Computed values

Compound; Symmetry; Case; experimental value; Functional; Remark; Result
Zn₇HgSe₇Te; P3m1; -2% strain applied along the [0001] axis; -; r2SCAN meta-GGA; -; calculated smallest direct gap 0.803 eV
CsCl-type CsBr; Pm-3m; -; band gap 7.3 eV; DFT (PBEsol); -; calculated smallest direct gap 4.438 eV
Sr₂SiCN₄; C2/m; (001)-plane biaxial strain: -1.6%; -; HSE06@PBE; -; calculated smallest direct gap 2.661 eV
Pb2ZrO2Se2; I4/mmm; -; -; HSE06 hybrid DFT; -; "calculated smallest direct gap 2.169 eV; shear modulus (Hill average) 49.01 GPa; Young's modulus (Hill average) 123.2 GPa; elastic constant C11 209.9 GPa; elastic constant C12 90.97 GPa; elastic constant C13 32.80 GPa"
Be₈CoIrAl₂; P-4m2; -0.5% strain applied along the [100] axis; -; HSE06 hybrid DFT; doubtful: the k-points may have missed a band edge, or a crossing of bands; calculated smallest direct gap 0.986 eV
AsAl3N2P2; P3m1; on the lattice of InAl3N2P2; -; HSE06 hybrid DFT; -; calculated smallest direct gap 0.860 eV
Hf2SnSSe5; P3m1; +2% biaxial strain in the (0001) plane, other dimensions held; -; r²SCAN0; -; calculated smallest direct gap 2.795 eV
Sr₃Bi₂Se₆; R-3m; -; -; HSEsol; -; calculated smallest direct gap 1.249 eV
AgSc₄AlSe₈; P-42m; +2.4% strain applied along the [100] axis; -; HSE06 hybrid DFT; -; "calculated smallest direct gap 2.596 eV; energy relative to the unstrained cell 0.881 meV/atom; uniaxial stress, positive in tension 0.435 GPa"
MgCu₂SiS₄; Pmn2₁; -; band gap 3.2 eV (powder, UV/Vis/NIR diffuse reflectance); DFT-LDA; -; calculated smallest direct gap 1.633 eV
K₃In₂Br₅; I4/mmm; -; -; HSE06 hybrid DFT; -; calculated smallest direct gap 2.413 eV
BiAs₇S₁₂; Pm; -; -; r²SCAN+D3(BJ)+SOC; -; calculated smallest direct gap 1.171 eV
rock-salt CaO; Fm-3m; +2.4% uniaxial strain along [110]; unstrained CaO (NaCl type, Fm-3m): smallest direct gap 6.88 eV (single crystal, 2 K, direct gap at X point); DFT (PBEsol); -; calculated smallest direct gap 3.854 eV
triclinic CaGe₂O₅; -; -; -; M06; -; calculated smallest direct gap 5.332 eV
SrCF; C2/m; -4.5% biaxial strain in the (001) plane; -; HSEsol; -; calculated smallest direct gap 5.247 eV
In₃N₂P; Cmc2₁; -; -; SCAN+rVV10; -; calculated smallest direct gap 0.374 eV